DFT results

Formula, Symmetry, System, Theory, Remark, Result, experimental value
O₃Sn₂, No. 12, -, hybrid DFT (HSE06), -, calculated energy gap 2.00 eV, -
InRh₃, No. 194, -, DFT (LDA), -, cell volume per atom 14.6 A^3/atom, -
Cs₂F₅OTa, No. 107, -, DFT-PBEsol, doubtful, hole effective mass mh* harmonically averaged over directions 3.632 m_e, -
AsBaHHg, No. 129, -1% (001) biaxial strain, PET-MAD-S 1.6 (machine-learned potential), without LO-TO splitting, highest optical phonon frequency at Γ 752 1/cm, -
FePt₂Zr, No. 12, -, r2SCAN+rVV10, -, net magnetic moment μ 0.51 μB/atom, -
ordered BaZn₀.₅Cd₀.₅, No. 123, -, WC, -, density of electronic states g(E) within roughly 0.2 eV on either side of the Fermi level 0.720 states/eV per atom; average Fermi velocity 5.696 10⁵ m/s, -
AgCo₂Zr₂, No. 71, +1.5% (001) biaxial strain, HSEsol, -, net magnetic moment μ 0.24 μB/atom, -
Zr2MoC2N, P-3m1, -, DFT (r2SCAN), -, formation energy per atom -1.04 eV/atom, -
V5Pt, Cmmm, -, hybrid DFT (HSE06), without LO-TO splitting, highest optical phonon frequency at Γ 313 1/cm, -
AgGa₂LiSe₃Te, No. 1, fixed LiAgAl₂Se₃Te cell, DFT-PBEsol, without LO-TO splitting, highest optical phonon frequency at Γ 346 1/cm, -
Ba3Lu4O9, R3, -, PBEsol+D3(BJ), -, cell volume per atom 15.6 A^3/atom, volume 16.24 Å³/atom (diffraction)
AlBInP₃, No. 8, -, DFT (r2SCAN), -, K0 96 GPa, -